First-principles data

## Pd<sub>2</sub>Te<sub>3</sub> (0001) (space group R-3m)
BEEF-vdW, on RPBE's structures results
H adsorption energy (BEEF-vdW): 0.61 eV
S adsorption energy (BEEF-vdW): 0.35 eV
BEEF-vdW adsorption energy of H relative to that of S: 0.26 eV

## ZnB2C8N8 (space group P-3m1), (0001) surface
r2SCAN+rVV10 results
specific surface energy: 0.22 J m⁻²

## UPt<sub>2</sub>Ga (space group P6<sub>3</sub>/mmc)
DFT (r2SCAN) results
formation energy per atom: -0.89 eV atom⁻¹

## Zr<sub>6</sub>CN<sub>2</sub> (211) (space group P4<sub>2</sub>/mnm)
DFT (r2SCAN) results
work function: 3.16 eV

## Zr<sub>4</sub>CoCu<sub>3</sub> (space group P4/mmm)
DFT (r2SCAN) results
theoretical density: 7.45 g/cc
ΔE vs. competing phases: 46 meV atom⁻¹
E<sub>coh</sub> per atom: 5.04 eV atom⁻¹
N(E<sub>F</sub>): 0.71 per eV per atom

## CaNiIn<sub>2</sub> (space group Cmcm)
r2SCAN+rVV10 results
total magnetic moment per atom: 0.00 μB/atom

## CaSn(BO<sub>3</sub>)<sub>2</sub> (space group R-3)
DD-RSH-CAM results
bandgap calculated with the DD-RSH-CAM functional: 8.03 eV

## trirutile Cr<sub>2</sub>WO<sub>6</sub> (001)
r2SCAN+U results
specific surface energy: 1.66 J m⁻²

## Mg<sub>2</sub>Al<sub>2</sub>Se<sub>3</sub>S<sub>2</sub> (space group P-3m1)
r2SCAN+rVV10 results
formation energy per atom: -1.32 eV atom⁻¹

## SbSiTe3 (space group R-3)
hybrid DFT (HSE06) results
computed E<sub>g</sub> (direct): 1.33 eV
computed energy gap including spin-orbit interaction: 0.96 eV
theoretical density: 5.07 g/cc
ΔE vs. competing phases: -11 meV atom⁻¹
experiment: band gap 0.6 eV (powder, optical absorption edge)

## MgCoGa<sub>2</sub> (010) (space group Cmcm)
DFT (r2SCAN) results
remark: on (010), with the saddle 0.02 eV below the gas
activation barrier E<sub>a</sub> for dissociative adsorption of NH<sub>3</sub>(g) calculated with the r2SCAN functional: 0.00 eV

## MgCdZn2Se4 (space group I-42m)
an optimally tuned hybrid with spin-orbit coupling results
computed energy gap: 2.95 eV

## Zr<sub>63</sub>Os (space group Im-3m)
DFT (r2SCAN) results
remark: the magnetic order is undecided
highest magnetic moment on any atom: 0.36 μB
net magnetization: 0.01 T
abs((N_↑ − N_↓)/(N_↑ + N_↓)) at E<sub>F</sub>: 4 %

## TlTb<sub>5</sub>Te<sub>4</sub> (space group I4/m)
r2SCAN+rVV10 results
theoretical density: 8.59 g/cc
ΔE vs. competing phases: -1 meV atom⁻¹
N(E<sub>F</sub>): 0.37 per eV per atom

## Zr<sub>2</sub>NbC<sub>3</sub> (space group P-3m1)
DFT (r2SCAN) results
cell volume per atom: 12.4 A^3/atom

## Y<sub>9</sub>Ga<sub>5</sub>S<sub>21</sub> (space group R3)
DFT (r2SCAN) results
formation energy per atom: -1.82 eV atom⁻¹